Computed values

compound & space group & case & experiment & functional & result \\
\hline
CdZnSb2 & Pca2_1, no. 29 & temperature: 300 & - & r2SCAN+rVV10 & lattice thermal conductivity κL in the c direction at 300 K from the phonon BTE with the r2SCAN functional 1.42 W/m·K \\
La2SnS5 & Pbam & temperature: 300 & - & DFT (r2SCAN) & lattice thermal conductivity κL in the c direction at 300 K from the phonon BTE with the r2SCAN functional 3.43 W/m·K \\
PdAsP & Cc, no. 9 & temperature: 300 & - & DFT (r2SCAN) & lattice thermal conductivity κL in the c direction at 300 K from the phonon BTE with the r2SCAN functional 38.18 W/m·K; relative increase in r²SCAN κ_lat at T = 300 K on removing phonon-isotope scattering 4.6 % \\
MgZnS2 & P-4m2 & temperature: 300, grain: 20 & - & r2SCAN+rVV10 & lattice thermal conductivity κL in the c direction at 300 K from the phonon BTE with the r2SCAN functional 15.44 W/m·K \\
Na6LaSb3 & R-3m & temperature: 300 & - & DFT (r2SCAN) & lattice thermal conductivity κL in the c direction at 300 K from the phonon BTE with the r2SCAN functional 0.69 W/m·K \\
BeZrO3 & R-3c, no. 167 & temperature: 300 & - & DFT (r2SCAN) & lattice thermal conductivity κL in the c direction at 300 K from the phonon BTE with the r2SCAN functional 13.46 W/m·K \\
InAlSb2 & R3m & temperature: 300 & - & r2SCAN+rVV10 & lattice thermal conductivity κL in the c direction at 300 K from the phonon BTE with the r2SCAN functional 13.26 W/m·K \\
InGaAl8Bi2Sb8 & P3m1 & temperature: 300 & - & DFT (r2SCAN) & lattice thermal conductivity κL in the c direction at 300 K from the phonon BTE with the r2SCAN functional 7.22 W/m·K \\
WMoS4 & P-3m1, no. 164 & temperature: 300 & - & r2SCAN+rVV10 & lattice thermal conductivity κL in the c direction at 300 K from the phonon BTE with the r2SCAN functional 1.35 W/m·K \\
Cs4HfSe4 & P-43n & temperature: 300 & - & r2SCAN+rVV10 & lattice thermal conductivity κL in the c direction at 300 K from the phonon BTE with the r2SCAN functional 0.32 W/m·K \\
MoO3 (molybdenum trioxide) & Pc, no. 7 & temperature: 300 & - & DFT (r2SCAN) & lattice thermal conductivity κL in the c direction at 300 K from the phonon BTE with the r2SCAN functional 3.55 W/m·K \\
wurtzite-derived Zn2PN3 & - & temperature: 300 & - & DFT (r2SCAN) & lattice thermal conductivity κL in the c direction at 300 K from the phonon BTE with the r2SCAN functional 34.01 W/m·K \\
InSiTe3 & R-3, no. 148 & temperature: 300 & InSiTe3 (P-3): thermal conductivity 0.75 W/(m K) (polycrystal, 95% dense, 295 K, laser flash) & r2SCAN+rVV10 & lattice thermal conductivity κL in the c direction at 300 K from the phonon BTE with the r2SCAN functional 0.83 W/m·K \\
GaAl4As5 & I-4 & temperature: 300 & - & DFT (r2SCAN) & lattice thermal conductivity κL in the c direction at 300 K from the phonon BTE with the r2SCAN functional 44.72 W/m·K \\
BaMg6Si2As2 & R-3m, no. 166 & temperature: 300 & - & DFT (r2SCAN) & lattice thermal conductivity κL in the c direction at 300 K from the phonon BTE with the r2SCAN functional 3.04 W/m·K \\
CdBe4Te5 & P-4m2, no. 115 & temperature: 300 & - & r2SCAN+rVV10 & lattice thermal conductivity κL in the c direction at 300 K from the phonon BTE with the r2SCAN functional 4.02 W/m·K \\
Cu2AuTaTe4 & P-42m, no. 111 & temperature: 300 & - & r2SCAN+rVV10 & lattice thermal conductivity κL in the c direction at 300 K from the phonon BTE with the r2SCAN functional 3.01 W/m·K \\
Y4Rh3PtSbTe3 & R3m & temperature: 300 & - & r2SCAN+rVV10 & lattice thermal conductivity κL in the c direction at 300 K from the phonon BTE with the r2SCAN functional 3.49 W/m·K \\
GeSiO4 & Cmmm, no. 65 & temperature: 300, grain: 20 & - & DFT (r2SCAN) & lattice thermal conductivity κL in the c direction at 300 K from the phonon BTE with the r2SCAN functional 68.04 W/m·K \\
YSi3O & P-3m1, no. 164 & temperature: 300 & - & r2SCAN+rVV10 & lattice thermal conductivity κL in the c direction at 300 K from the phonon BTE with the r2SCAN functional 10.93 W/m·K \\
Be2ScTaO6 & R-3 & temperature: 300 & - & DFT (r2SCAN) & lattice thermal conductivity κL in the c direction at 300 K from the phonon BTE with the r2SCAN functional 11.03 W/m·K; κ_lat/α_linear (r2SCAN, 300 K) 3.44 MW/m \\
NbRe5Te8 & P1, no. 1 & temperature: 300 & - & r2SCAN+rVV10 & lattice thermal conductivity κL in the c direction at 300 K from the phonon BTE with the r2SCAN functional 6.19 W/m·K \\
K7GeO4(PO4) & P21 & temperature: 300 & - & DFT (r2SCAN) & lattice thermal conductivity κL in the c direction at 300 K from the phonon BTE with the r2SCAN functional 0.78 W/m·K \\
lithium niobite (LiNbO2) & - & temperature: 300 & - & DFT (r2SCAN) & lattice thermal conductivity κL in the c direction at 300 K from the phonon BTE with the r2SCAN functional 5.26 W/m·K \\